Simulation summary

MACE-MPA-0 (machine-learned potential) gives Zr₃SiO₈ [No. 71] a volume per atom of 11.9 Å^3/atom. MACE-MPA-0 (machine-learned potential) gives K2NaMnF6 [I4/mmm] (+2.4% biaxial strain in the (001) plane, other dimensions held) a strain energy Es of 4.919 meV per atom and a mean biaxial stress (tension positive) of 1.952 GPa. MACE-MPA-0 (machine-learned potential) predicts that Co₅Pd [No. 164] ([11̄00] axis strained uniaxially by -1.6%) has a strain energy Es of 2.187 meV per atom and an axial stress under uniaxial loading (tensile positive) of -3.651 GPa. LDA gives mohite (dicopper tin trisulfide) a lattice parameter a of 6.527 Å, a b of 11.29 Å, a unit-cell parameter c of 6.547 Å, a crystal density of 4.999 g cm⁻³, an average nearest-neighbour interatomic distance of 2.269 Å and a lattice angle β of the conventional cell of 109.7 degrees. Experiment gives it a = 6.653, b = 11.537, c = 6.665 Å (single crystal, single-crystal X-ray diffraction, on the paper's own axes) and a density of 4.708 g/cm³ (monoclinic, single crystal, X-ray density).